DFT results

Crystal; Symmetry; System; Method; Remark; Result; observed
cubic perovskite RbNiF3; -; using the KNiF3 cell parameters; RPBE; -; largest spin moment on one atom 1.597 μB; -
cubic zinc phosphide (Zn3P2); Ia-3; +3% biaxial (001) strain at constant perpendicular cell length; GGA-PBE; -; "energy relative to the unstrained cell 13.80 meV/atom; mean in-plane stress, positive in tension 3.818 GPa"; -
rhombohedral ordered Mg0.5Zn0.5O; R-3m; -; r²SCAN; -; energy of formation -2.3 eV per atom; -
cubic tin arsenide (Sn3As4); P-43m; -; r2SCAN+SOC; -; "Poisson's ratio (Hill average) 0.253; longitudinal speed of sound in a polycrystal 3.712 km/s; transverse speed of sound in a polycrystal 2.134 km/s; elastic Debye temperature 232.1 K"; -
trigonal GeSi2; P3m1; -; GGA-PBE; -; energy of formation 0.0 eV per atom; -
cubic intermetallic Sc2AgAl; F-43m; -; GGA-PBE; -; energy of formation -0.1 eV per atom; -
orthorhombic scandium niobium oxide (ScNbO4); Cmmm; -; GGA-PBE; -; computed band gap 2.1 eV; ScNbO4 (monoclinic wolframite-type, P2/c): band gap = 4.8 eV (powder, UV-vis diffuse reflectance)
trigonal manganese iron telluride (MnFeTe2); P-3m1; -; GGA-PBE; -; "mean Fermi velocity 3.602 10⁵ m/s; largest spin moment on one atom 3.527 μB"; -
Ti4PtNi3Si4; Pm; +2.4% biaxial strain in the (001) plane; r²SCAN; doubtful: the average over energy may be far from the value at the Fermi level itself, and can even change the other way; density of states within about 0.4 eV of the Fermi level 0.496 states/eV per atom; -
monoclinic ordered W0.75Mo0.25SSe; Pm; -1.5% uniaxial strain parallel to [010]; PET-MAD-S 1.6+D3(BJ) (machine-learned potential); -; volume 19 Å³ per atom; -
monoclinic ordered Si0.5Sn0.5; C2/c; under biaxial strain of -1% in the (001) plane; MACE-MPA-0 (machine-learned potential); without LO-TO splitting; top optical phonon 394 cm⁻¹; -
tetragonal cobalt oxide (CoO); P42/mmc; using the PdO cell parameters; GGA-PBEsol; -; net moment 0.6 μB per atom; -
SrCr3O6; C2/m; -; r²SCAN; -; net moment 0.8 μB per atom; -
hexagonal molybdenum hafnium carbide (MoHf2C3); P63mc; +4.5% strain along the [11-20] axis, no transverse cell relaxation; GGA-PBEsol; -; "density of states within about 0.4 eV of the Fermi level 0.664 states/eV per atom; energy relative to the unstrained cell 21.39 meV/atom; uniaxial stress, positive in tension 10.53 GPa"; -
orthorhombic Ru3Pd2Ge2Si3; Cmmm; -; r2SCAN+D3(BJ); -; density of states within about 0.2 eV of the Fermi level 0.276 states/eV per atom; -
tetragonal intermetallic CuPt; P4/mmm; under an applied pressure of 6 GPa; AM05; doubtful; density of states within about 0.2 eV of the Fermi level 0.924 states/eV per atom; -
orthorhombic intermetallic CoPd; Pmm2; ferromagnetic order; GGA-PBE; doubtful: it includes the strain energy of another functional's geometry; energy of formation 0.1 eV per atom; -
tetragonal calcium titanium tantalum oxide (Ca2TiTaO6); P4/mmm; -; GGA-PBE; -; volume 12 Å³ per atom; -
trigonal ordered In0.25Ga0.75Te; P3m1; under biaxial strain of +4.5% in the (0001) plane; rVV10; doubtful; density of states within about 0.2 eV of the Fermi level 0.042 states/eV per atom; -
MgSn3O4; P4mm; -; HSE06@PBE; -; computed band gap 1.5 eV; -
hexagonal hafnium nitride (HfN); P63mc; -; RPBE; -; energy of formation -1.3 eV per atom; HfN (B1, Fm-3m): formation enthalpy = -88.2 kcal/mol (298 K)
orthorhombic intermetallic YVAl6; Cmmm; Amm2-type order, 80% pairs of dissimilar atoms; PET-OMAD-S (machine-learned potential); -; "transverse speed of sound in a polycrystal 4.087 km/s; elastic Debye temperature 527.6 K"; -
Sb2S3; C2/m; -; PBE+D3(BJ); -; computed smallest direct gap 0.867 eV; Sb2S3 (Pnma): smallest direct gap = 1.72 eV (single crystal, direct, optical absorption)
monoclinic yttrium lutetium tantalum oxide (YLuTa2O8); P2; -3% uniaxial strain parallel to [100]; MACE-MPA-0 (machine-learned potential); -; volume 13 Å³ per atom; -